Formula, Space group, Method, Remark, Magnetic moment [μB/atom], experiment
Au1 K1 La2 O5, P4/mbm, DFT (r2SCAN), -, 0.00, -
Li3 Ta1 Te4, I-43m, DFT (r2SCAN), -, 0.00, -
Ge1 Li1 S3 Y1, P21/m, r2SCAN+rVV10, -, 0.00, -
La4Y8Ni8Cu4Si20SeS3, Pmm2, DFT (r2SCAN), -, 0.00, -
H1 Na2 Nd1 O4 Si1, I4/mcm, DFT (r2SCAN), 4f moments left out, 0.00, -
Ag2 K1 S4 Sb1, I-42m, DFT (r2SCAN), -, 0.00, -
MgAlO(BO3), Pmc21, DFT (r2SCAN), -, 0.00, -
D019 Fe3Sn, P63/mmc, DFT (r2SCAN), -, 2.00, "net moment 1.7 μB/atom (at 2 K, by SQUID magnetometry, on a single crystal)"